At the LDA level, RbNa2H3 (space group Immm) (+1.5% uniaxial strain along [001]) shows an energy difference ΔE with respect to the unstrained lattice of 0.216 meV/atom and a uniaxial tensile stress (negative in compression) of 0.531 GPa.

At the rMS-RPBEl level, trigonal Al3BN2As2 (space group P3m1, #156) shows a volume of 14.3 A^3/atom.

At the PET-OMat-S (machine-learned potential) level, orthorhombic V4N (space group Cmmm, #65) shows a bulk modulus B of 207 GPa.

According to HSE06, orthorhombic HgAg2GeSe2Te2 (space group Fmm2, #42) (-1.5% uniaxial strain parallel to [100]) has a volume of 29.4 A^3/atom.

At the HSE06 level, monoclinic Zn2CdMgS4 (space group Cm, #8) (under biaxial strain of +1.6% in the (001) plane) shows a calculated smallest valence-to-conduction band gap at the same k-point of 3.031 eV.

According to PBEsol, KNaCdSe2 (space group I-4m2) has an electron effective mass of 0.16 m_e.

According to r2SCAN, AgTlSiSe4 (space group I-4) (remark: doubtful) has an εs of 13.7.

According to rVV10, monoclinic GaAl3TeSe2S (space group Pm, #6) has a direction-averaged hole mass mh (harmonic mean) of 0.360 m_e, a shear modulus (VRH average) of 15.79 GPa, a Young's modulus (Voigt–Reuss–Hill average) of 40.14 GPa, a maximum zone-centre vibrational frequency of the computational cell of 430.5 cm⁻¹, a mixing energy relative to Ga4TeSe2S and Al4TeSe2S in the Pm structure of -14.88 meV/atom and a Poisson's ratio νH in the Hill approximation of 0.271.

At the rev-vdW-DF2 level, orthorhombic ScGeSe3 (space group Cmc2_1, #36) (remark: doubtful: it includes the strain energy of another functional's geometry) shows a formation energy per atom of -0.93 eV/atom.

According to HSE06, Cu2ZnSiS3Te (space group Cm) has a calculated electronic band gap of 1.85 eV.

At the vdW-DF2 level, LaInS2 (space group R3m) shows a formation energy per atom of -1.73 eV/atom.

At the optPBE-vdW level, cubic antiperovskite Sr3SiO (space group Pm-3m) shows a volume of 25.9 A^3/atom. As measured, Sr3SiO (Pnma) has a volume of 25.54 Å³/atom (diffraction).

According to vdW-DF-cx, orthorhombic Ni2CaSi (space group Pmmn, #59) has a calculated electronic band gap of 0.00 eV.

According to r2SCAN+D3(BJ), orthorhombic SnAu2GeTe4 (space group Fmm2, #42) (using the Ag2SnGeTe4 cell parameters) has a calculated electronic band gap of 0.00 eV.

According to PBEsol, orthorhombic MoWTa2C4 (space group Amm2, #38) has a near-Fermi-level density of states (DOS, window half-width ≈ 0.2 eV) of 0.619 states/eV per atom, a shear modulus (VRH average) of 200.1 GPa, a Young's modulus (Voigt–Reuss–Hill average) of 502.8 GPa, a Poisson's ratio νH in the Hill approximation of 0.257, a longitudinal wave speed cL in a polycrystal of 6.774 km s⁻¹ and an aggregate shear-wave velocity VS of 3.876 km s⁻¹.

At the HSE06 level, orthorhombic ordered Mg0.25Zn0.75O (space group Pmmm, #47) (using the MgCd3O4 cell parameters) shows a calculated electronic band gap of 1.78 eV. Experiment gives Mg0.25Zn0.75O (alloy, wurtzite, P63mc) a band gap of 3.8 eV (film, 300 K, optical absorption).